Computed values

Formula & Space group & Method & Result & experiment \\
\hline
Y4CSe & #10 & r2SCAN & Drude plasma energy ħΩ_p 1.48 eV; root-mean-square Fermi velocity 2.09 ×10⁵ m/s; ρ0λ product 50.4 ×10⁻¹⁶ Ω m²; minimum plasma frequency 1.15 eV; highest plasma frequency ωp in any direction 1.69 eV; figure of merit ρλ along the optimal transport axis 39.4 ×10⁻¹⁶ Ω m² & - \\
Fr2CuAsCl6 & #225 & r2SCAN & bandgap (r2SCAN, SOC not included) 0.68 eV & - \\
Ce3Nd4SmN8 & R-3m & r2SCAN & electronic DOS at the Fermi energy 0.48 per eV per atom & - \\
norsethite barium magnesium carbonate & #167 & r2SCAN & bandgap pressure coefficient αP -24.5 meV/GPa; calculated dE_g/d ln V 1.68 eV; calculated volume deformation potential of the minimum direct band gap 1.68 eV; bulk modulus 68.5 GPa & bulk modulus = 66.2 GPa (single crystal, single-crystal X-ray diffraction in a diamond-anvil cell) \\